PET-OMat-S (machine-learned potential) predicts that Ti4Fe8Sn3C (space group Pm-3m) (remark: doubtful: the cell and its end members may not have kept one structure) has a ΔH<sub>mix</sub> relative to TiFe<sub>2</sub>Sn (Fm-3m) and TiFe<sub>2</sub>C (Fm-3m) of 73.11 meV per atom.

GGA-PBE predicts that the (11-20) surface of Al2AsSb (space group R3m) (12.7 Å film) has an E<sub>vac</sub> − E<sub>CBM</sub> of 4.2 eV.

r²SCAN gives a film with its surfaces parallel to the (100) planes of gallium oxide (about 12 Å thick, with In for the outermost Ga) an E<sub>vac</sub> − E<sub>CBM</sub> of 4.0 eV.

MACE-MPA-0 (machine-learned potential) gives cubic PbZrO3 (space group Pm-3m) a V/N of 15 A^3/atom. In experiments on PbZrO3 (Pbam), the volume is 14.27 Å³/atom (100 K, diffraction).

GGA-PBE gives boron incorporated on the carbon sublattice (B<sub>C</sub>) (site 2 of 3) in tin carbide (space group P6<sub>3</sub>mc) (1 in 24) (remark: doubtful: it includes the strain energy of another functional's geometry) a ΔE<sub>sub</sub> of 0.0 eV.

PET-OMAD-S (machine-learned potential) predicts that magnesium phosphide (space group P-3m1) has an E<sub>form</sub> of -0.6 eV atom⁻¹. Experiment gives Mg3P2 (cubic, Ia-3) a formation enthalpy of -466 kJ/mol.

PET-MAD-S 1.6 (machine-learned potential) gives LiAsSe<sub>2</sub> (space group C2/m) a bulk modulus B of 22 GPa.

LDA predicts that ordered AgBr<sub>0.25</sub>Cl<sub>0.75</sub> (space group Pm-3m) (remark: doubtful: it includes the strain energy of another functional's geometry) has a ΔH<sub>mix</sub> relative to AgBr (Fm-3m) and AgCl (Fm-3m) of 6.983 meV per atom.

r2SCAN+rVV10 predicts that the (010) surface of Ni5CuAl6 (space group Cmmm) (18.3 Å film) has a WF of 4.9 eV.

PET-MAD-S 1.6 (machine-learned potential) predicts that hcp rhenium(11-20) (6.9 Å film) has an E<sub>surf</sub> of 3.6 J/m2.

GGA-PBE gives ordered Mg<sub>0.8</sub>Zn<sub>0.2</sub>S(100) (space group C2/m) (15.9 Å film) a calculated E<sub>g</sub> (direct) of 1.294 eV.

r²SCAN predicts that ordered Ga<sub>0.4</sub>Al<sub>0.6</sub>As(11-20) (space group Cm) (4.0 Å film) has a calculated E<sub>g</sub> of 2.1 eV.

optB88-vdW gives ordered GaSe<sub>0.5</sub>S<sub>0.5</sub> (space group R3m) a calculated E<sub>g</sub> (direct) of 1.038 eV.

GGA-PBE predicts that a film with its surfaces parallel to the (100) planes of indium bismuthide (about 12 Å thick) has a WF of 4.0 eV.

PET-OMat-S (machine-learned potential) predicts that Al<sub>2</sub>GaN<sub>3</sub> (space group Cm) has an E<sub>form</sub> of -1.1 eV atom⁻¹.

GGA-PBE gives tin incorporated on the indium sublattice (Sn<sub>In</sub>) (next to 1 P and 3 Sb) in In<sub>3</sub>PSb<sub>2</sub> (space group P3m1) (1 in 12) an a of 4.559 Å, a lattice parameter c of 11.13 Å, a mean dopant–neighbour distance over the 4 closest atoms of 2.796 Å and a relative change in mean atomic volume of 1.122 %.